Calculated properties

compound & symmetry & system & observed & functional & remark & average volume per atom [Å^3/atom] \\
\hline
GeSn & P$\bar{3}$m1 & ε$_{biax}$ = +1.6% in the (0001) plane & - & r²SCAN & - & 30 \\
C$_2$GeSi$_8$Sn & Cm & - & - & HSE12s & - & 18 \\
zinc-blende magnesium sulphide & - & - & MgS (Fm-3m): volume = 17.61 Å³/atom (diffraction) & r2SCAN+D4 & - & 22 \\
C$_4$InScZr$_2$ & Cmmm & - & - & optB88-vdW & - & 13 \\
As$_4$BeMgSi$_2$ & I$\bar{4}$2m & - & - & GGA-PBEsol & - & 21 \\
K$_4$Li$_2$Na$_2$Se$_3$Te & Fmm2 & - & - & PET-OMat-S (machine-learned potential) & - & 29 \\
AlInN$_2$ & Pmc2$_1$ & ε$_{biax}$ = -0.8% in the (010) plane & - & r²SCAN & - & 13 \\
Ba2SrCaTe4 & I4/mmm & - & - & PET-OMat-S+D3(BJ) (machine-learned potential) & - & 39 \\
GeNb$_2$O$_8$Sr & C2/m & - & - & r²SCAN & - & 15 \\
BaPt$_2$Zn$_3$ & P6/mmm & - & - & GGA-PBEsol & - & 19 \\
CaAgSeCl & R-3m & - & - & optB88-vdW & doubtful: it relaxed to a cell whose proportions differ from the given one's by over 8% & 24 \\
LiRhTe$_2$ & P$\bar{3}$m1 & - & - & GGA-PBEsol & - & 21 \\
Al$_2$Nb$_3$V$_3$ & I4mm & - & - & GGA-PBEsol & - & 15 \\
rock-salt GaN & Fm-3m & -2% uniaxial strain along [001] & unstrained GaN (P63mc): volume = 11.52 Å³/atom (diffraction) & r²SCAN & - & 9 \\
F$_5$InSn & Immm & - & - & vdW-DF & - & 22 \\
BBr$_2$Mg$_2$O$_3$Rb & R32 & - & - & GGA-PBEsol & - & 24 \\
calcite-type magnesium carbonate & - & ε$_{biax}$ = -1.5% in the (0001) plane & unstrained MgCO3 (R-3c): volume = 9.29 Å³/atom (diffraction) & GGA-PBEsol & - & 9 \\
Mg$_4$SSe$_2$Te & P$\bar{4}$m2 & -0.8% strain applied along the [110] axis & - & PET-OMat-S (machine-learned potential) & - & 28 \\
CdHg$_2$In$_3$Sb$_3$Te$_3$ & Cm & - & - & HSE & - & 35 \\
AlB$_2$GaN$_4$ & Pm & ε$_{biax}$ = -3% in the (010) plane & - & GGA-PBEsol & - & 8 \\
Au$_4$Nb & I4/m & - & - & r²SCAN & - & 17 \\
Co$_4$Rh & I4/m & - & - & HSE & - & 12 \\
orthorhombic ruthenium diboride & - & ε$_{biax}$ = +1% in the (100) plane & unstrained RuB2 (Pmmn): volume = 8.97 Å³/atom (diffraction) & rev-vdW-DF2 & - & 9 \\
BGa$_4$InSb$_6$ & P3m1 & - & - & GGA-PBEsol & - & 28 \\